PBE+D3(BJ) gives tetragonal ILuO (P4/nmm) a V/N of 22.5 Å³/atom. Measurements on ILuO (P4/nmm) find a volume of 22.80 Å³/atom (293 K, diffraction).
MACE-MPA-0 (machine-learned potential) gives tetragonal MgPd2Ti (P4/mmm) a lowest optical phonon frequency at Γ (imaginary shown as negative) of 84.36 cm^-1.
r²SCANh gives rhombohedral CuO2Sc a theoretical energy band gap of 3.31 eV. Experiment gives CuO2Sc (R-3m) an optical gap of 3.88 eV (3-layer polytype, powder, UV-vis absorption spectra).
optB86b-vdW gives HfNiSi (F-43m) (+1.5% uniaxial strain along [001]) a V/N of 16.0 Å³/atom.